First-principles data

| Compound | Symmetry | System | Theory | Remark | Volume per atom [Å^3/atom] | lab value |
|---|---|---|---|---|---|---|
| Ge₃O₈Sn₅ | #8 | - | rev-vdW-DF2 | doubtful: the cell's symmetry or starting geometry may have kept it from a lower structure | 16.7 | - |
| MgPbS₂ | #8 | - | rev-vdW-DF2 | - | 23.9 | - |
| N₂Sr₂Zn | #139 | ε_biax = +1% in the (001) plane | PBEsol | - | 18.8 | unstrained N2Sr2Zn (I4/mmm): volume 19.24 Å³/atom (diffraction) |
| AsHg₆P | #187 | under 0.5 GPa pressure | PBE+D3(BJ) | - | 22.0 | - |
| oldhamite (calcium sulphide) | - | - | r2SCAN | - | 23.2 | volume 23.03 Å³/atom (diffraction) |
| Ag₂Cd | #71 | ε_biax = -2.4% in the (001) plane | PBE | - | 18.6 | - |
| CGeSiSn | #156 | - | PBE | - | 19.4 | - |
| Ti2Si3C5 | P3m1 | - | PBEsol | - | 11.3 | - |
| HfO₄Zr | #115 | ε_biax = -1% in the (001) plane | PBE | - | 11.2 | - |
| titania | #180 | - | LDA | - | 19.2 | TiO2 (P42/mnm): volume 10.39 Å³/atom (300 K, diffraction) |
| In₂N₇Sc₅ | #12 | C2/m atomic arrangement with 38% mixed pairs | PBE | - | 11.9 | - |
| WP2 | Cmc21 | -0.5% biaxial strain in the (100) plane | PBE | - | 14.8 | unstrained WP2 (Cmc21): volume 14.64 Å³/atom (diffraction) |
| AlAs₂Ga₂P | #44 | - | PET-OMAD-S (machine-learned potential) | - | 21.9 | - |
| LaCrO3 | R-3c | +1.5% uniaxial strain along [0001] | PBEsol | - | 11.4 | unstrained LaCrO3 (R-3c): volume 11.79 Å³/atom (diffraction) |
| wurtzite CdTe | P63mc | started as Cmc21 | MACE-MPA-0 (machine-learned potential) | - | 36.9 | CdTe (F-43m): volume 34.01 Å³/atom (diffraction) |
| AlAs₂Tl | #123 | - | PET-MAD-S 1.6 (machine-learned potential) | - | 22.5 | - |